Computed values

Rh [Fm-3m], at 3 GPa | DFT-PBEsol | volume: 13.4 Å³/atom [expt.: Rh (Fm-3m) at ambient pressure: volume = 13.75 Å³/atom (diffraction)]
Si3C2Ge [#119] | DFT (r2SCAN) | volume: 13.2 Å³/atom
AuO2 [#227] | DFT-PBEsol | volume: 16.1 Å³/atom
AlFe2Mo [#225] | revPBE | volume: 12.7 Å³/atom
WSSe [#8], +1.6% biaxial strain in the (100) plane | GFN1-xTB (tight binding) | volume: 18.4 Å³/atom
Si2CGe [#31], +1.5% biaxial strain in the (001) plane | GFN1-xTB (tight binding) | volume: 16.4 Å³/atom
Ti3ScO4 [#65] | DFT-PBEsol | volume: 9.7 Å³/atom
HfZrO4 [R-3m] | SevenNet-l3i5 (machine-learned potential) | volume: 11.1 Å³/atom
SbSeI [#62], +0.5% uniaxial strain along [100] | PBE+D3(BJ) | volume: 30.8 Å³/atom [expt.: unstrained SbSeI (Pnma): volume = 31.15 Å³/atom (diffraction)]
BiPbSbTe4 [#119], at 1 GPa | GFN1-xTB (tight binding) | volume: 30.8 Å³/atom
PdAgCo2 [#10] | PET-OMat-S (machine-learned potential) | volume: 13.9 Å³/atom
Li4LaCaGe4 [#12] | PET-OMAD-S (machine-learned potential) | volume: 19.8 Å³/atom